How well do first-principles methods describe Ba2WO5 (Pnma)?

Band gap: experiment: 3.9 eV (powder, UV-vis diffuse reflectance) | calculated: r2SCAN+D3(BJ)-ATM+SOC 3.23 eV; DFT (PBE) 2.80 eV; r2SCANh 4.10 eV; DFT (PBEsol) 2.80 eV; DSH 5.50 eV; HSE06@PBE 4.50 eV; DFT (LDA) 2.75 eV; CAM-B3LYP 7.51 eV; GW (G₀W₀@r2SCAN) 4.71 eV; hybrid DFT (HSE06) 4.28 eV; G0W0 with spin-orbit coupling 4.68 eV; DFT (r2SCAN) 3.25 eV; RS-DDH 4.93 eV; r2SCAN-L 2.99 eV